{"compound": "Zr2Au3In2", "space_group": "No. 166", "method": "PBEsol", "remark": "without LO-TO splitting", "highest Γ-point phonon frequency [cm-1]": 166}
{"compound": "InGa2As2Sb", "space_group": "No. 8", "method": "PBEsol", "bulk modulus B_0 [GPa]": 56}
{"compound": "Cd3ZnSeTe3", "space_group": "No. 25", "method": "OFR2", "formation energy per atom [eV per atom]": -0.52}
{"compound": "Li2CdSnTe4", "space_group": "No. 121", "method": "MACE-MPA-0 (machine-learned potential)", "volume [Å3/atom]": 33.6}
{"compound": "W3Fe", "space_group": "No. 225", "method": "revTPSS", "remark": "not the ground state", "volume [Å3/atom]": 14.5}
{"compound": "Hf4GaC2Se", "space_group": "P-6m2", "method": "PBEsol", "intrinsic resistivity at 300 K [uOhm cm]": 17.9}
{"compound": "CuCd2GaSe4", "space_group": "No. 82", "system": "-3.6% biaxial strain in the (110) plane", "method": "r²SCAN", "calculated VBM–CBM gap [eV]": 0.47}
{"compound": "WRu3Al2", "space_group": "No. 123", "system": "+1% biaxial strain in the (100) plane", "method": "r²SCAN", "remark": "without LO-TO splitting", "highest Γ-point phonon frequency [cm-1]": 351}
{"compound": "Cu2ZnCdV2O8", "space_group": "C2/m", "system": "+4.5% biaxial strain in the (001) plane", "method": "r²SCAN", "lowest q = 0 optical phonon frequency ν_opt (minus sign if imaginary) [cm-1]": -49.54, "average high-frequency dielectric constant": 5.749, "n_avg (long-wavelength limit, mean over directions)": 2.398}
{"compound": "In3Al2P4Sb", "space_group": "No. 44", "method": "r²SCAN", "calculated minimum direct band gap [eV]": 0.935}
{"compound": "CaMgO2", "space_group": "No. 59", "system": "+1.6% biaxial strain in the (001) plane", "method": "PBEsol", "remark": "without LO-TO splitting", "highest Γ-point phonon frequency [cm-1]": 519}
{"compound": "In3AlP3Sb", "space_group": "No. 25", "method": "vdW-DF2", "remark": "without LO-TO splitting", "highest Γ-point phonon frequency [cm-1]": 347}
{"compound": "Ca2Rh3Al", "space_group": "No. 166", "method": "OFR2", "remark": "doubtful: it includes the strain energy of another functional's geometry", "formation energy per atom [eV per atom]": -0.59}
{"compound": "NaTlS2", "space_group": "R3m", "method": "LAK", "remark": "doubtful: it includes the strain energy of another functional's geometry", "formation energy per atom [eV per atom]": -0.62}
{"compound": "In2Ga2As3Sb", "space_group": "No. 156", "system": "+1% biaxial strain in the (0001) plane, other dimensions held", "method": "PET-OMat-S (machine-learned potential)", "E_strained − E_unstrained [meV/atom]": 1.855, "average in-plane stress (tensile positive) [GPa]": 1.023}
{"compound": "LaZrAs2", "space_group": "No. 166", "method": "MACE-MPA-0 (machine-learned potential)", "bulk modulus B_0 [GPa]": 92}
{"compound": "AlInSi2S6", "space_group": "Cm", "method": "HSE06+D3(BJ)", "electron effective mass [m0]": 0.41}
{"compound": "C2BrNO", "space_group": "P-1", "system": "at 3 GPa", "method": "r²SCAN+D3(BJ)", "remark": "without LO-TO splitting", "highest Γ-point phonon frequency [cm-1]": 2299}
{"compound": "BSe", "space_group": "Fm-3m", "method": "vdW-DF3-opt2", "density of states within about 0.2 eV of the Fermi energy [states/eV per atom]": 0.267, "average Fermi velocity [10⁵ m/s]": 14.30}
{"compound": "anatase (TiO2)", "system": "-0.8% uniaxial strain along [001]", "method": "PBEsol", "volume [Å3/atom]": 11.3, "experimental value": "unstrained TiO2 (I41/amd): volume = 11.17 Å³/atom (diffraction)"}
{"compound": "MgYScHfO6", "space_group": "No. 146", "method": "SevenNet-0 (machine-learned potential)", "polycrystalline shear modulus in the Voigt-Reuss-Hill approximation [GPa]": 64.91, "E_Hill [GPa]": 169.1, "elastic stiffness coefficient c11 [GPa]": 254.2, "elastic stiffness coefficient c12 [GPa]": 125.9, "elastic stiffness coefficient c13 [GPa]": 87.27, "elastic stiffness coefficient c33 [GPa]": 196.4}
{"compound": "ZrHf2B6", "space_group": "No. 191", "method": "PET-OMAD-S (machine-learned potential)", "polycrystalline shear modulus in the Voigt-Reuss-Hill approximation [GPa]": 207.5, "E_Hill [GPa]": 477.8, "elastic stiffness coefficient c11 [GPa]": 536.1, "elastic stiffness coefficient c12 [GPa]": 52.38, "elastic stiffness coefficient c13 [GPa]": 130.3, "elastic stiffness coefficient c33 [GPa]": 367.4}
{"compound": "CaLaAuZn", "space_group": "No. 216", "method": "AM05", "volume [Å3/atom]": 23.9}
{"compound": "LuBiV2O8", "space_group": "No. 82", "method": "PBEsol", "polycrystalline shear modulus in the Voigt-Reuss-Hill approximation [GPa]": 56.35, "E_Hill [GPa]": 150.2, "elastic stiffness coefficient c11 [GPa]": 239.2, "elastic stiffness coefficient c12 [GPa]": 124.8, "elastic stiffness coefficient c13 [GPa]": 104.6}